Computed values

- willemite-II Si3N4 (space group I-43d), +0.5% biaxial strain in the (111) plane: PBE+D3 calculated smallest direct gap 4.171 eV [lab value: unstrained Si3N4 (c (cubic), Fd-3m): band gap = 4.8 eV]
- Ti3HfO8 (space group C2/m, no. 12), +0.75% uniaxial strain parallel to [001]: r²SCAN hole mass (harmonic mean over directions) 2.585 m_e, energy relative to the unstrained cell 0.301 meV/atom, uniaxial stress, positive in tension 1.186 GPa
- SnGe3Se4 (space group Cm, no. 8), +6.75% [001]/[010] shear strain: RPBE calculated smallest direct gap 0.608 eV
- MnCo2Fe (space group C2/m, no. 12): PET-OMat-S (machine-learned potential) shear modulus (Hill average) 80.77 GPa, Young's modulus (Hill average) 205.7 GPa, Poisson's ratio (Hill average) 0.274, longitudinal speed of sound in a polycrystal 5.607 km/s, transverse speed of sound in a polycrystal 3.131 km/s, elastic Debye temperature 459.5 K
- TiSi2GeO8 (space group P-1, no. 2): GW (G0W0 from PBEsol) calculated band gap 3.94 eV
- SnSi4Ge5 (space group I-4m2, no. 119), +2% uniaxial strain parallel to [001]: GFN1-xTB (tight binding) calculated smallest direct gap 0.345 eV
- Ti2HfPb3O9 (space group Cmmm, no. 65): GGA-PBE calculated band gap 2.13 eV
- NbScO4 (space group Cmmm, no. 65), in the unit cell of YNbO4: r²SCAN electron effective mass 0.96 m_e
- NbTaC2 (space group P-6m2, no. 187): GGA-PBE volume 11.2 Å³/atom
- rock salt ZnO: MACE-MPA-0 (machine-learned potential) volume 10.2 Å³/atom [lab value: ZnO (P63mc): volume = 11.90 Å³/atom (293 K, diffraction)]
- NbSiC2 (space group R3m, no. 160), Pm ordering, 50% unlike pairs: GGA-PBE volume 12.4 Å³/atom
- CuNiAl (space group P3m1, no. 156): r²SCAN density of states within about 0.2 eV of the Fermi level 0.509 states/eV per atom
- Bi2NiRu (space group P-3m1, no. 164), +1.6% equibiaxial strain in (0001): vdW-DF2 volume 23.6 Å³/atom
- Al2Zr4CN (space group P-3m1, no. 164), in the unit cell of Ti4Al2CN: GGA-PBE mean distance to the nearest neighbour 2.313 Å, mean distance from the Zr site to its 3 nearest neighbours 2.164 Å
- ScAl2B2N5 (space group R3m): r²SCAN formation energy -1.05 eV/atom
- Pb2SbI (space group P3m1): GGA-PBE lowest optical phonon at the zone centre (negative if imaginary) 41.53 cm⁻¹
- Re4Ru (space group I4/mmm, no. 139), external pressure of 3 GPa: GGA-PBE volume 14.6 Å³/atom
- γ-AlLiO2: GGA-PBEsol bulk modulus 96 GPa
- Nb2Fe3Si (space group P-3m1): GGA-PBE magnetic moment 0.00 μB/atom
- SnSeTe (space group P-3m1, no. 164): LDA density of states within about 0.2 eV of the Fermi level 0.466 states/eV per atom
- RuHfSr2O6 (space group P4/mmm, no. 123), external pressure of 5 GPa: GGA-PBEsol calculated band gap 0.00 eV
- MnKAs3O9 (space group P-6c2, no. 188): PBE+U formation energy -1.84 eV/atom
- HFeO2 (space group Pmn21, no. 31): LDA magnetic moment 0.25 μB/atom
- YAlSi2O7 (space group C2): GGA-PBEsol formation energy -3.14 eV/atom